Calculated properties

Formula; Space group; experimental value; Theory; Calculated lowest direct band-gap energy E_dir [eV]
TiSnPt2S8; C2/m; -; HSE; 1.335
Ge1 Hf1 O8 Zr2; P-4m2, #115; -; vdW-DF-C09; 0.888
Sn4S5Se3; R3m; SnS1.25Se0.75 (alloy, P-3m1): optical gap = 1.71 eV (300 K, piezoreflectance); HSE06@PBE; 1.237
Si (elemental silicon); -; smallest direct gap = 3.4 eV (298 K, at Γ); HSE; 3.352